Within HSE06 hybrid DFT, cubic potassium fluorosilicate in No. 225 is found to have a volume per atom of 15 Å^3/atom. As measured, K2SiF6 (Fm-3m) has a volume of 14.99 Å³/atom (diffraction).
Within r2SCAN+U+rVV10, K2Mn5Cl12 in No. 10 is found to have a volume per atom of 28 Å^3/atom.
K2TlClF4 in No. 123 was studied in r2SCAN meta-GGA, where its volume per atom equals 18 Å^3/atom.
Within r2SCAN+rVV10, Na3As-type sodium antimonide is found to have a volume per atom of 29 Å^3/atom. In the lab, it shows a volume of 29.48 Å³/atom (diffraction).
Li3VS4 in No. 215 was studied in GGA-PBE, where its volume per atom equals 27 Å^3/atom.
Cs2MnF6 (cesium hexafluoromanganate(IV)) in No. 225 was studied in GGA-PBE, where its volume per atom equals 21 Å^3/atom.
BaMgZr2Se6 in No. 162 was studied in r2SCAN+rVV10, where its volume per atom equals 30 Å^3/atom.
Within vdW-DF-cx, La2SbI2 in No. 164 is found to have a volume per atom of 38 Å^3/atom.
Within r2SCAN meta-GGA, Li2MgSiO4 (lithium magnesium orthosilicate) in No. 121 is found to have a volume per atom of 10 Å^3/atom. Experimentally, Li2MgSiO4 (P21/c) has a volume of 10.51 Å³/atom (diffraction).
Within GGA-PBE, K2Y2H5 in R-3m is found to have a volume per atom of 19 Å^3/atom.
Within r2SCAN meta-GGA, NaAu2In in No. 194 is found to have a volume per atom of 21 Å^3/atom.
Within HSE06 hybrid DFT, HeCoF3 in No. 127 is found to have a volume per atom of 11 Å^3/atom.
Within r2SCAN meta-GGA, Mn3NTe in No. 221 is found to have a volume per atom of 15 Å^3/atom.
Within r2SCAN meta-GGA, LiZrRhPb in F-43m is found to have a volume per atom of 18 Å^3/atom.
Mn4Ni3Be5 in P-6m2 was studied in r2SCAN meta-GGA, where its volume per atom equals 11 Å^3/atom.
Within r2SCAN meta-GGA, NaLiMnS2 in P3m1 is found to have a volume per atom of 19 Å^3/atom.